Formula & Space group & Case & expt. & Functional & Remark & Result \\
\hline
TiW2MoCo8 & P3m1 & - & - & DFT (r2SCAN) & - & magnetic moment per atom 1.17 μB/atom \\
Rb$_2$K$_2$HgP$_2$ & R-3m & - & - & BEEF-vdW & - & lowest zone-center optical phonon frequency (negative if imaginary) 43.34 1/cm \\
GaAl$_4$AsSb$_4$ & Cm & - & - & DFT (r2SCAN) & - & volume per atom 28.0 Å³/atom \\
Pb$_2$Zn$_5$S$_7$ & R3m & - & - & DFT (r2SCAN) & - & heat of formation -0.81 eV/atom \\
Ca$_2$Ag$_2$Ni$_7$Au & Pm & - & - & MACE-MPA-0 (machine-learned potential) & - & B$_0$ 101 GPa \\
TaCo$_4$Al$_5$ & P4/mmm & ε$_{biax}$ = +0.5% in the (001) plane & - & HISS & - & D(E) averaged from about 0.2 eV below to about 0.2 eV above E$_F$ 0.227 states/eV per atom \\
Gd2CuO4 & I4/mmm & - & volume = 12.75 Å³/atom (diffraction) & SevenNet-l3i5 (machine-learned potential) & - & volume per atom 13.1 Å³/atom \\
C20H16Br2 & P-1 & +1.5% biaxial strain in the (001) plane & - & HISS & - & average electron effective mass 1.74 m_0 \\
Sr$_5$N$_2$Se$_2$ & C2/m & under an applied pressure of 8 GPa & - & DFT-LDA & - & average electron effective mass 0.24 m_0 \\
Ni$_2$Ag$_2$In$_5$Bi & P3m1 & - & - & DFT (r2SCAN) & - & D(E) averaged from about 0.2 eV below to about 0.2 eV above E$_F$ 0.459 states/eV per atom \\
Rh$_5$Pt$_4$ & I4/mmm & uniaxial strain ∥ [110]: -0.75% & - & PBEsol+DMFT & - & max. long-lived d moment (PM state) 0.200 μ_B; largest instantaneous d-shell magnetic moment 1.315 μ_B; m*/m$_{band}$ 1.176 \\
TaNb$_3$Co$_4$P$_4$ & Pm & under an applied pressure of 3 GPa & - & DFT (PBEsol) & - & volume per atom 12.3 Å³/atom \\
Sc2CoPb & P4/mmm & - & - & DFT-LDA & doubtful & D(E) averaged from about 0.2 eV below to about 0.2 eV above E$_F$ 0.763 states/eV per atom; maximum local spin moment 0.000 μ_B \\
AlBN$_2$ & P3m1 & - & - & rev-vdW-DF2 & - & volume per atom 12.4 Å³/atom \\
Mg2AuGaSe4 & I-42m & - & - & DFT (r2SCAN) & - & heat of formation -0.92 eV/atom \\
B$_5$PBi$_2$Sb$_2$ & Imm2 & - & - & MS2 & doubtful: the gap is so narrow that the bands may be crossed or inverted & calculated lowest direct bandgap 0.072 eV \\